Simulation summary

| compound | space group | case | experimental value | functional | remark | B0 [GPa] |
|---|---|---|---|---|---|---|
| Al2PAs | R3m | on the lattice of Ga2PAs | - | GFN1-xTB (tight binding) | - | 46 |
| Pb₃Y | Pm3̄m | - | - | DFT (PBEsol) | - | 57 |
| fcc Ir | - | - | bulk modulus = 355 GPa (fcc) | DFT (PBE) | - | 350 |
| B1 ScN | - | - | bulk modulus = 221 GPa (powder, synchrotron XRD in a diamond anvil cell to 53.9 GPa) | DFT (PBEsol) | - | 214 |
| LiMgPtSn | F-43m | - | - | DFT (PBEsol) | - | 98 |
| Li₃As | Fm3̄m | - | - | DFT (PBE) | - | 39 |
| K₂TeCl₆ | Fm3̄m | - | - | MACE-MPA-0 (machine-learned potential) | - | 9 |
| ordered ZnS₀.₅Te₀.₅ | P3m1 | - | - | DFT (PBEsol) | - | 60 |
| MgInLi₂ | Fm3̄m | at 2 GPa | - | DFT-LDA | - | 47 |
| MnTiS₄ | P2₁/c | - | - | MACE-MPA-0 (machine-learned potential) | - | 33 |
| SnSi₅ | P3m1 | - | - | r2SCAN meta-GGA | - | 83 |
| BiTi₂ScO₆ | R3 | - | - | SevenNet-0 (machine-learned potential) | doubtful: it relaxed to a cell whose proportions differ from the given one's by over 8% | 138 |
| Ga₃AuLa | I4̄m2 | - | - | PET-MAD-S 1.6 (machine-learned potential) | - | 81 |
| ordered Sc₀.₅Ga₀.₅N | P4/mmm | - | - | DFT (PBE) | - | 191 |
| Ge₂BiSbTe₅ | R3m | - | - | optB88-vdW | - | 30 |
| AlAsO4 | I-4 | - | AlAsO4 (low-quartz type, P3121): bulk modulus = 36 GPa (single crystal, single-crystal X-ray diffraction in diamond-anvil cell) | vdW-DF-C09 | - | 25 |
| Ga₂NP | P4̄m2 | - | - | PET-OMAD-S (machine-learned potential) | - | 114 |
| TaSiC₂ | P6₃mc | - | - | SevenNet-0 (machine-learned potential) | - | 198 |
| ordered InTe₀.₅Se₀.₅ | R3m | - | - | PET-OMat-S+D3(BJ) (machine-learned potential) | - | 26 |
| InSb | F-43m | on the lattice of GaSb | unstrained InSb (zincblende, F-43m): bulk modulus = 47 GPa | DFT-LDA | - | 108 |
| Al₂PbTe₄ | I422 | - | - | DFT (PBEsol) | - | 32 |
| L12 AuTi₃ | - | - | - | EAM (force field) | - | 107 |
| ordered In₀.₈Al₀.₂Sb | R3m | - | - | PET-MAD-S 1.6 (machine-learned potential) | - | 45 |
| InLi₂ | Cmcm | - | - | DFT (PBE) | - | 29 |
| InAgLi₂ | Fm3̄m | - | - | DFT (PBEsol) | - | 45 |
| simple cubic Sb | - | - | Sb (R-3m): bulk modulus = 39.8 GPa | DFT-LDA | - | 65 |
| B1 InN | - | on the lattice of ScN | unstrained InN (rocksalt, Fm-3m): bulk modulus = 170 GPa | DFT (PBE) | - | 277 |
| Al₃Sc₂YN₆ | C2/m | - | - | DFT (PBEsol) | - | 210 |
| MgI₂ | R3̄m | - | - | PBE+D3(BJ) | - | 18 |
| NbMoNi6 | P-6m2 | - | - | MACE-MPA-0 (machine-learned potential) | - | 217 |
| Rh₃Si₂Se₂ | R3̄m | - | - | r2SCAN meta-GGA | - | 133 |
| V₇Ta₃Ge₆ | P6̄2m | - | - | SevenNet-0 (machine-learned potential) | - | 177 |